Computed values

Compound & Symmetry & Theory & Result & experimental value \\
\hline
Ba₂MnSiO₆ & C2/c & r²SCAN+U & atomic volume 14.4 A^3/atom & - \\
Pb2PaO4I & P4/mmm & HSE06 & calculated minimum vertical gap between the valence and conduction bands 3.05 eV & - \\
LuYBr6 & Amm2 & r²SCAN+rVV10 & ΔEf -2.07 eV atom⁻¹ & - \\
Ni₃Fe₂Te₂O₁₂ & C2 & r²SCAN & density 6.30 g/cm3; energy relative to competing phases 70 meV per atom; E_coh 4.48 eV atom⁻¹ & - \\
Ba2AuAs & Fm-3m & r²SCAN+rVV10 & bulk modulus B 42 GPa & - \\
defect chalcopyrite cadmium selenogallate & I4̄ & r²SCAN & calculated VBM–CBM gap 1.95 eV & band gap = 2.43 eV (single crystal, photoelectric measurements) \\
silver gallate & I4̄2d & HSE06 & atomic volume 13.7 A^3/atom & AgGaO2 (Pna21): volume = 13.59 Å³/atom (293 K, diffraction) \\
rutile-type nickel difluoride & - & r²SCAN & altermagnetic (AM) stabilisation energy ΔE = min(E_non-AM) − min(EAM) 6.2 meV per magnetic atom; average AM spin splitting 0.029 eV; maximum altermagnetic splitting ΔE_max 0.30 eV & - \\